Calculated properties

Cs6H4IBr (space group C2/m, #12)
functional: PBEsol
computed Eg^dir: 2.595 eV

CsO (space group Cmce, #64), [010] axis strained uniaxially by +2.25%
functional: LDA
volume: 24.2 Å³ per atom
observed: unstrained CsO (Immm): volume 26.11 Å³/atom (diffraction)